Simulation summary

δ′-Ti2N (space group I41/amd), +0.75% biaxial strain in the (110) plane
functional: GFN1-xTB (tight binding)
energy relative to the unstrained cell: 1.326 meV/atom
mean in-plane stress, positive in tension: 1.964 GPa

Al₉NiRu₂Ta₄ (space group P4mm), -4.5% equibiaxial strain in (001), other strain components zero
functional: MGGAC
density of states within about 0.4 eV of the Fermi level: 0.548 states/eV per atom

LiBaBi (space group P63/mmc)
functional: PBEsol
lattice constant a: 4.972 Å
lattice constant c: 8.997 Å
density: 6.091 g/cm³
mean distance to the nearest neighbour: 3.129 Å
lab value: a = 4.992 Å (single crystal, 200 K, single-crystal X-ray diffraction)

BaGa₆Ru (space group P4/mmm)
functional: PBEsol+DMFT
largest lasting moment of a d shell in the paramagnet: 0.162 μB
largest instantaneous moment of a d shell: 1.446 μB
mass enhancement of the quasiparticles: 1.084

GePdPt (space group P6₃mc), +2.4% equibiaxial strain in (0001)
functional: AM05
volume: 15.6 Å³ per atom

Cd₅Hf₄Zn₂ (space group P2/m)
functional: HSE06
energy of formation: -0.01 eV per atom

Cd₂Mg₂S₂SeTe (space group Pm)
functional: r²SCAN
onset of strong absorption (10 per μm): 3.507 eV
reflectance at 589 nm: 18.62 %
refractive index at 589 nm: 2.517
extinction coefficient at 589 nm: 0.056
refractive index at 193 nm: 2.144
extinction coefficient at 193 nm: 1.675

PbS₃V (space group Cmc2₁), ferromagnetically ordered
functional: LDA
largest spin moment on one atom: 0.793 μB

C₂₈H₁₈N₂O₂ (space group P2₁/c), external pressure of 3 GPa
functional: rev-vdW-DF2
computed smallest direct gap: 0.156 eV
lab value: C28H18N2O2 (P21/c): optical gap = 1.7 eV (film, UV-vis absorption edge)

O₄TiV (space group Pmn2₁)
functional: HSE06
volume: 11.0 Å³ per atom

C2H10BN (space group P21/c)
functional: rVV10
computed smallest direct gap: 6.151 eV

Ir5GaAl4 (space group P4/mmm)
functional: HSE12s
density of states within about 0.2 eV of the Fermi level: 0.180 states/eV per atom